r²SCAN gives MoAs2 (molybdenum diarsenide) (C2/m) a volume of 17.0 Å³ per atom. Experimentally, MoAs2 (C2) has a volume of 16.77 Å³/atom (diffraction). HSE06 gives AlYLi2O4 (I-42m) a volume of 10.2 Å³ per atom. HSE06+D3 gives SnHfS4 (P2/c) a volume of 21.8 Å³ per atom. r²SCAN gives Ni6GaTe2 (Cmmm) a volume of 14.3 Å³ per atom. r²SCAN predicts that Zn7NaGe8As15Se (P1) has a volume of 23.0 Å³ per atom. r²SCAN predicts that Ti4HfO10 (P-421m) has a volume of 10.8 Å³ per atom. r²SCAN+U predicts that cubic nickel oxide has a volume of 9.2 Å³ per atom. Experiment gives it a volume of 9.11 Å³/atom (diffraction). r²SCAN predicts that PtZr6Sb2 (P-62m) has a volume of 22.0 Å³ per atom. r²SCAN gives SnRu2Sc (Fm-3m) a volume of 16.2 Å³ per atom. r²SCAN+rVV10 predicts that Sc6AgNaI12 (R-3) has a volume of 33.2 Å³ per atom. r²SCAN predicts that Ba8Al10O41B12 (P-1) has a volume of 13.1 Å³ per atom. r²SCAN+rVV10 predicts that CuBa4Na3Te4F4 (P-42m) has a volume of 25.9 Å³ per atom. r²SCAN predicts that NiAl (P213) (no spin) has a volume of 12.0 Å³ per atom. Experiment gives NiAl (Pm-3m) a volume of 11.96 Å³/atom (diffraction). r²SCAN+rVV10 gives Th13O14Te12 (P4/nmm) a volume of 21.2 Å³ per atom. r²SCAN gives ZnMgAs4 (F222) a volume of 22.8 Å³ per atom. r²SCAN+rVV10 predicts that Na2LuBiTe4 (P2/m) has a volume of 31.2 Å³ per atom. LDA predicts that Ag5Mg3 (Cmmm) has a volume of 16.6 Å³ per atom. r²SCAN predicts that VAl2O4 (Imma) has a volume of 9.8 Å³ per atom. r²SCAN gives GaCoRh2 (Fm-3m) a volume of 13.1 Å³ per atom. r²SCAN gives In12Tl2Mg5Si5Sb4P20 (C2) a volume of 25.3 Å³ per atom. r²SCAN predicts that Zr3Sb (P4/mmm) (no spin) has a volume of 22.9 Å³ per atom. r²SCAN predicts that CoNi2 (P-3m1) has a volume of 10.6 Å³ per atom. r²SCAN gives LiRh2O4 (Pmn21) a volume of 10.3 Å³ per atom. r²SCAN predicts that IrRhB2 (Pmma) has a volume of 10.3 Å³ per atom.